LaYO3 (P-3m1), N substituting for O (next to 4 Y), 1 in 18 / DFT (LDA) / net spin moment of the cell 1 μB / largest spin moment on one atom 0.499 μB
SnGeO4(100) slab (P-42_1m), 7.0 Å thick film / rigid-ion Morse (force field) / surface energy 2.0 J/m²
ZrTiSi2 (Pm) / DFT-PBEsol / formation energy -0.9 eV per atom
calcite-type GaBO3 (R-3c), neutral B vacancy, 40-atom cell, from the pure elements / DFT-PBE / formation energy 10.2 eV
Hf5TiN6 (P4/mmm) / PET-MAD-S 1.6 (machine-learned potential) / elastic constant C44 93.18 GPa / Poisson's ratio (Hill average) 0.259
LuScTa2O8 (Cm) / HSEsol (remark: doubtful: it includes the strain energy of another functional's geometry) / energy of mixing from LuTaO4 and ScTaO4 in the C2/m structure 9.354 meV/atom
TaNbCN (R3m) / DFT-PBE / volume 11 Å³ per atom
LiAgF2 (P6_3/mmc) / HSE06@PBE / computed smallest direct gap 3.945 eV
ZrTiSi4 (F222), W_Ti center, 25% W-doped / DFT (r2SCAN) / density of states within about 0.4 eV of the Fermi level 0.266 states/eV per atom
Hf2TiVO8 (Pm), v_O[0] center (site 6 of 8), pure-element reservoirs, 24-atom supercell / DFT (r2SCAN) (remark: doubtful: it includes the strain energy of another functional's geometry) / formation energy 6.4 eV
Ge / AM05 / Poisson's ratio (Hill average) 0.211 / longitudinal speed of sound in a polycrystal 4.968 km/s / transverse speed of sound in a polycrystal 3.006 km/s / elastic Debye temperature 346.6 K; vs experiment: Poisson's ratio = 0.278 (close to -s12/s11, cube-axis value), longitudinal speed of sound = 5400 m/s, transverse speed of sound = 3.18 km/s (298 K, quasi-isotropic), Debye temperature = 370 K (diamond, 0 K)
PdNi (R-3m), (11-20) surface, 4.0 Å film / DFT-PBE / density of states within about 0.2 eV of the Fermi level 1.743 states/eV per atom / spin polarisation near the Fermi level -72.39 % / largest spin moment on one atom 0.909 μB
ZrTi2N3 (I4/mmm), W_Ti center, substituted fraction x = 1/10 / DFT-PBE / substitution energy 3.4 eV
Ga2TeSe (R3m), sheet, 3-layer slab / optB86b-vdW (remark: doubtful) / ionization energy 4.6 eV
CeRuPO (P4/nmm) / DFT-PBE / spin polarisation near the Fermi level 71.92 % / largest spin moment on one atom 0.580 μB
Mo2SSe3 (P-6m2), I_Se center (site 1 of 3), 16.7% I-doped / PBE+D3(BJ) / lattice constant a 3.263 Å / lattice constant c 25.72 Å / mean distance from the doped site to its 3 nearest neighbours 2.828 Å / change in volume per atom 3.519 %
Zr3TiN4 (Pm-3m) / DFT (r2SCAN) / lattice constant a 4.520 Å
stishovite (SiO2), (100) surface, 6.3 Å thick film / DFT-PBEsol / ionization energy 8.7 eV; vs experiment: SiO2 (amorphous): ionisation energy = 9.4 eV
TiSnS3Se (P3m1), In substituting for Ti (next to 3 S and 3 Se), 1 in 6 / optB86b-vdW (remark: doubtful: it includes the strain energy of another functional's geometry) / substitution energy 3.0 eV
NbGe2(001) slab (I4/mmm), 17.0 Å thick film / DFT-PBEsol / work function 4.2 eV
Ruddlesden–Popper Sr3Ti2O7, V_Ti[0] center, supercell size: 24 atoms / DFT-PBE / net spin moment of the cell 4 μB / largest spin moment on one atom 0.621 μB
Mg2CdZnO4 (P4/mmm) / DFT-PBEsol (remark: doubtful: the gap is so narrow that the bands may be inverted) / electron effective mass 0.20 electron masses
SrCaTi2O6 (I-42m), V_Ca[0] center, supercell size: 40 atoms / PBE0+D3(BJ)-ATM (remark: doubtful) / net spin moment of the cell 2 μB
SnZnS2, In substituting for Sn in a sheet, 11.1% In / DFT-PBE / height between the outermost atoms 4.921 Å / mean distance from the doped site to its 3 nearest neighbours 2.606 Å / change in area per atom 0.008 %
Ag3AsO4 (P-43n), P_As center, substituted fraction x = 1/4 / DFT-PBE (remark: doubtful) / substitution energy -3.6 eV
PbSi5C6 (P3m1), neutral C vacancy (site 5 of 6), 36-atom cell / DFT-PBE / mean outward shift of the defect site's first shell of neighbours -0.027 Å / largest shift of a host atom 0.233 Å
MnTiI6 (R3), sheet, 1-layer / DFT (LDA) (remark: doubtful: it includes the strain energy of another functional's geometry) / formation energy -0.9 eV per atom
ZrOS (P213), (001) surface, 11.4 Å film / RPBE (remark: doubtful: it includes the strain energy of another functional's geometry) / surface energy 1.4 J/m²
CrBr2 (C2/m), sheet, 2-layer slab / DFT (LDA) (remark: not the ground state) / ionization energy 4.9 eV
2H-LiNbS2 (P6_3/mmc) / PET-OMat-S (machine-learned potential) / volume 16 Å³ per atom; vs experiment: volume = 15.49 Å³/atom (diffraction)
ZrTaC2 (P4/mmm), (110) surface, 9.2 Å film / DFT (r2SCAN) / work function 3.4 eV
SnSi5C3Ge3 (P3m1), Al_Si center (site 1 of 5), 20% Al-doped / DFT-PBE / density of states within about 0.4 eV of the Fermi level 0.162 states/eV per atom